DFT-LDA run on C15 YNi₂ finished: bulk modulus = 146 GPa
CHGNet 0.3.0 (machine-learned potential) run on WHfO₅ [#51] finished: bulk modulus = 198 GPa
PET-OMAD-S (machine-learned potential) run on InBiS₃ [#161] finished: bulk modulus = 60 GPa
SevenNet-0 (machine-learned potential) run on Ni₄VSi₁₀ [#166] finished: bulk modulus = 140 GPa
PET-OMAD-S (machine-learned potential) run on VInSr₂S₆ [#25] finished: bulk modulus = 49 GPa
PET-OMat-S (machine-learned potential) run on WTa₂C₃ [#164] finished: bulk modulus = 340 GPa
GGA-PBEsol run on B2 MgLi [Pm-3m] finished: bulk modulus = 27 GPa
SevenNet-l3i5 (machine-learned potential) run on MoZrSi₄ [#3] finished: bulk modulus = 156 GPa
GGA-PBEsol run on rutile GeO₂ (remark: doubtful) finished: bulk modulus = 242 GPa; vs lab value: bulk modulus 259 GPa (single crystal, ultrasonics)
PET-OMAD-S (machine-learned potential) run on Zr₅HfC₃N₃ [#8] finished: bulk modulus = 232 GPa
GGA-PBEsol run on TiLiO₂ [#123] finished: bulk modulus = 210 GPa
MACE-MPA-0 (machine-learned potential) run on CaLa2SnO6 [P21/c] finished: bulk modulus = 124 GPa
GGA-PBEsol run on Cd₃Pd [#221] finished: bulk modulus = 105 GPa
PET-OMat-S (machine-learned potential) run on PbInPtNa [#216] finished: bulk modulus = 62 GPa
GGA-PBE run on K₃Sb [#194] finished: bulk modulus = 12 GPa
SevenNet-0 (machine-learned potential) run on Ni₂AuPt₃Fe₂ [#25] finished: bulk modulus = 177 GPa
r²SCAN run on NbTa₂C₃ [#164] finished: bulk modulus = 329 GPa
DFT-LDA run on GaP [#187] finished: bulk modulus = 46 GPa; vs lab value: GaP (zincblende, F-43m): bulk modulus 88 GPa
r²SCAN run on ordered Sn₀.₅Si₀.₅O₂ [#113] finished: bulk modulus = 246 GPa
PET-MAD-S 1.6 (machine-learned potential) run on WTiLi₂O₆ [#83] finished: bulk modulus = 152 GPa
r2SCAN+rVV10 run on rocksalt GeSe [#225] finished: bulk modulus = 66 GPa; vs lab value: GeSe (Pnma): bulk modulus 37.9 GPa
MACE-MPA-0 (machine-learned potential) run on sc As finished: bulk modulus = 84 GPa; vs lab value: As (R-3m): bulk modulus 41.2 GPa (single crystal, single-crystal X-ray diffraction in helium at room temperature)
GGA-PBE run on rock-salt LaSb [Fm-3m] finished: bulk modulus = 52 GPa; vs lab value: bulk modulus 71.5 GPa (powder, high-pressure X-ray diffraction)
SevenNet-l3i5 (machine-learned potential) run on In₄P₂AsN [#160] finished: bulk modulus = 61 GPa
PET-MAD-S 1.6 (machine-learned potential) run on ordered TiSi₀.₇₅Ge₀.₂₅ [#10] finished: bulk modulus = 129 GPa
MACE-MPA-0 (machine-learned potential) run on PNbS₄ [#82] finished: bulk modulus = 7 GPa
GGA-PBEsol run on Sn₂CuAg₅ [#25] finished: bulk modulus = 104 GPa
PET-MAD-S 1.6 (machine-learned potential) run on Al₂RhRu [#225], same cell size and shape as RuCoAl₂ finished: bulk modulus = 270 GPa
DFT-LDA run on rocksalt HfN [#225] finished: bulk modulus = 310 GPa; vs lab value: bulk modulus 260 GPa
GGA-PBE run on HfSnO₄ [#65] finished: bulk modulus = 191 GPa
GGA-PBE run on MgZnO2 [P3m1] finished: bulk modulus = 121 GPa
LAK run on alpha-Mg₃Sb₂ finished: bulk modulus = 43 GPa; vs lab value: bulk modulus 38 GPa (trigonal CaAl2Si2-type, 300 K, equation of state fit to powder XRD)